Calculated properties

## monoclinic Ni₁₁YSi in No. 12
r2SCAN results
shear modulus: 81 GPa
Young's modulus: 211 GPa

## monoclinic ordered BeGeAs₀.₅P₁.₅ in No. 7
r2SCAN results
shear modulus: 68 GPa
Young's modulus: 161 GPa

## orthorhombic Mo₂HfMnMg₂Ba₆O₁₈ in No. 71
r2SCAN+U results
shear modulus: 89 GPa
Young's modulus: 220 GPa

## tetragonal Ru₂Sr₂NaSi₂ in No. 139
r2SCAN results
shear modulus: 26 GPa
Young's modulus: 62 GPa

## cubic SnMg₂
r2SCAN results
shear modulus: 37 GPa
Young's modulus: 87 GPa
experiment: shear modulus 34.2 GPa (single crystal, isotropic average of measured single-crystal elastic constants)

## CaAu2Ge2 in I4/mmm
r2SCAN results
shear modulus: 22 GPa
Young's modulus: 60 GPa

## rhombohedral AgCu₅Ba₄ in No. 160
r2SCAN results
shear modulus: 10 GPa
Young's modulus: 26 GPa

## tetragonal NiSmAsO in No. 129
r2SCAN results
shear modulus: 44 GPa
Young's modulus: 116 GPa

## Zr2Fe2GeSi in Pmma
r2SCAN results
shear modulus: 81 GPa
Young's modulus: 204 GPa

## monoclinic CuSbSe in No. 8
r2SCAN results
shear modulus: 18 GPa
Young's modulus: 48 GPa

## trigonal WAl₂O₆ in No. 162
r2SCAN results
shear modulus: 185 GPa
Young's modulus: 452 GPa

## rhombohedral TaTi₂NaC₂O₂ in No. 166
r2SCAN results
shear modulus: 131 GPa
Young's modulus: 318 GPa